1. orthorhombic Mo2Se3Te [Pmm2]: HSE06@PBE computed Eg 1.10 eV [experiment: Mo2Se3Te (alloy, P63/mmc): optical gap = 1.42 eV (1 layer, photoluminescence peak)]
2. hexagonal MoN [P6_3/mmc], +1.6% uniaxial strain along [0001]: r2SCAN electronic density of states near the Fermi level (within about 0.2 eV) 0.351 states/eV per atom
3. orthorhombic Sr4CuNiO6 [Cmcm]: PBE+U highest spin magnetic moment among all atomic sites 1.350 Bohr magnetons
4. TiSi3C4 [P3m1], +0.8% biaxial strain in the (0001) plane: PBEsol computed minimum vertical band gap 1.393 eV